TlAgCu₂S₂ [No. 12] / r2SCAN+rVV10 / average volume per atom 19 Å³ per atom
V₆GeSb [No. 200] / DFT (r2SCAN) / average volume per atom 14 Å³ per atom
Li2CuW2O8 [P-1] / DFT (r2SCAN) / average volume per atom 11 Å³ per atom; vs experiment: volume 10.64 Å³/atom (diffraction)
ZrNi₂ZnSb₂ [No. 115] / DFT-PBE / average volume per atom 19 Å³ per atom
RbCaBi [No. 129] / r2SCAN+rVV10 / average volume per atom 42 Å³ per atom
zirconium monobromide (ZrBr) [No. 166] / rev-vdW-DF2 / average volume per atom 25 Å³ per atom; vs experiment: volume 24.86 Å³/atom (diffraction)
SiH₂Br₂ [No. 36] / r2SCAN+D4 / average volume per atom 26 Å³ per atom
Ca₂AlAsS₂ [No. 160] / DFT (r2SCAN) / average volume per atom 23 Å³ per atom